Mg6InGa2 [Immm] by r2SCAN → volume 21.4 Å³/atom
Ti-Zn compound TiZn₆ [#166] by r2SCAN → volume 15.1 Å³/atom
Sr₂K₄SiP₄ [#9] by r2SCAN+rVV10 → volume 28.4 Å³/atom
Y2AgZn4Al3 [P-4m2] by r2SCAN → volume 18.6 Å³/atom
RbAgNb4P2S20 [P1] by r2SCAN+rVV10 → volume 22.8 Å³/atom
Cu2Cl3 [Cc] by r2SCAN → volume 22.1 Å³/atom
La-Rh-Al compound La₅Rh₃Al₂ [#199] by r2SCAN → volume 25.2 Å³/atom
RbNaZrBr6 [P-31c] by r2SCAN+rVV10 → volume 35.8 Å³/atom
CsTlCO3 [C2/m] by r2SCAN → volume 21.6 Å³/atom
potassium calcium vanadium oxide KCaVO₄ [#63] by r2SCAN → volume 15.1 Å³/atom
Tl2VBr6 [C2/m] by r2SCAN+U+rVV10 → volume 29.2 Å³/atom
Na6ZnCl8 [Fm-3m] by r2SCAN → volume 23.0 Å³/atom
VCr2Ga [Ama2] by r2SCAN → volume 14.1 Å³/atom
C₇H₇MgNO₆ [#15] by r2SCAN+rVV10 → volume 9.1 Å³/atom; vs experimental value: volume = 9.51 Å³/atom (100 K, diffraction)
C4H14CdCl4N2 [P21/c] by r2SCAN+rVV10 → volume 10.5 Å³/atom; vs experimental value: volume = 10.86 Å³/atom (293 K, diffraction)
La-Zr compound LaZr₃ [#123] by r2SCAN → volume 26.2 Å³/atom